Calculated properties

At the r2SCAN level, Nb₃B₂ (#127) shows a V/N of 12.7 Å³/atom. When Cu (Fm-3m) is measured, the volume is 11.81 Å³/atom (diffraction). According to PET-OMat-S (machine-learned potential), Cu (#225) has a V/N of 11.8 Å³/atom. At the PBE level, Ti₂HfSr₃O₉ (#164) shows a V/N of 12.9 Å³/atom. At the PBEsol level, ZrNi4As2 (P42/mnm) shows a V/N of 13.0 Å³/atom. According to SevenNet-l3i5 (machine-learned potential), ordered Hf₀.₅Ti₀.₅O₂ (#13) has a V/N of 13.0 Å³/atom. According to optB88-vdW, SnPbSe₂ (#166) has a V/N of 30.0 Å³/atom. At the PET-OMat-S (machine-learned potential) level, CuCoHf₂Ge₂ (#160) shows a V/N of 17.0 Å³/atom. According to SevenNet-0 (machine-learned potential), Sn₃VO₈ (#71) has a V/N of 12.0 Å³/atom. According to PBEsol, Ga₂NAs (#160) has a V/N of 16.6 Å³/atom. At the PET-MAD-S 1.6 (machine-learned potential) level, AlAg₅ (#10) shows a V/N of 17.0 Å³/atom. Measurements on CdS (F-43m) find a volume of 24.81 Å³/atom (diffraction). According to Stillinger-Weber (force field), zinc blende CdS (#216) has a V/N of 24.8 Å³/atom. According to PBEsol, BaPbH6 (R-3m) has a V/N of 13.2 Å³/atom. At the EAM (force field) level, AlMg (#166) shows a V/N of 19.1 Å³/atom. At the MACE-MPA-0 (machine-learned potential) level, Zn3CdTe4 (P63mc) shows a V/N of 31.5 Å³/atom. Measurements on CoW2B2 (Immm) find a volume of 10.26 Å³/atom (diffraction). According to PBEsol, CoW₂B₂ (#71) has a V/N of 10.1 Å³/atom. According to MACE-MPA-0 (machine-learned potential), ordered Ga₀.₂Al₀.₈As (#44) has a V/N of 23.4 Å³/atom. In experiments on InAs (F-43m), the volume is 27.79 Å³/atom (diffraction). According to PBE+D4, ZB InAs has a V/N of 28.5 Å³/atom. At the SevenNet-0 (machine-learned potential) level, Zn₆CdMgO₈ (#6) shows a V/N of 12.9 Å³/atom. When Pt (Fm-3m) is measured, the volume is 15.08 Å³/atom (diffraction). At the SevenNet-0 (machine-learned potential) level, Pt (#225) shows a V/N of 15.8 Å³/atom. As measured, SrCO3 (Pnma) has a volume of 12.76 Å³/atom (diffraction). At the PBEsol+D3(BJ) level, SrCO₃ (#62) (remark: doubtful: it relaxed to a cell whose proportions differ from the given one's by over 8%) shows a V/N of 13.6 Å³/atom. When NiZn (P4/mmm) is measured, the volume is 12.19 Å³/atom (diffraction). At the PET-MAD-S 1.6 (machine-learned potential) level, L10 NiZn (P4/mmm) shows a V/N of 11.5 Å³/atom. At the rev-vdW-DF2 level, GeIn₂Te₄ (#160) shows a V/N of 30.0 Å³/atom. In the lab, NbN (Fm-3m) shows a volume of 10.47 Å³/atom (diffraction). According to PET-OMat-S (machine-learned potential), rock salt NbN has a V/N of 11.1 Å³/atom. In experiments on CuAl2 (I4/mcm), the volume is 14.96 Å³/atom (diffraction). According to EAM (force field), CuAl₂ (#164) (remark: doubtful: it relaxed to a cell whose proportions differ from the given one's by over 8%) has a V/N of 13.8 Å³/atom. At the WC level, SiC₂N₄ (#224) shows a V/N of 21.3 Å³/atom. At the PET-OMat-S+D3(BJ) (machine-learned potential) level, CoIrSi₂ (#4) shows a V/N of 11.9 Å³/atom. At the PET-MAD-S 1.6 (machine-learned potential) level, TiTl₂F₆ (#164) shows a V/N of 16.1 Å³/atom. At the PBE+D3(BJ) level, VMo₃S₈ (#25) shows a V/N of 17.0 Å³/atom. At the MACE-MPA-0 (machine-learned potential) level, MoAs (P63/mmc) shows a V/N of 16.0 Å³/atom. According to PBE+D3(BJ), PdTa2S4Te2 (Cm) has a V/N of 20.9 Å³/atom. At the PBE level, Y₂LaS₃ (#71) shows a V/N of 22.5 Å³/atom. According to PET-MAD-S 1.6 (machine-learned potential), CuAu₂Pt₃ (#12) has a V/N of 15.4 Å³/atom.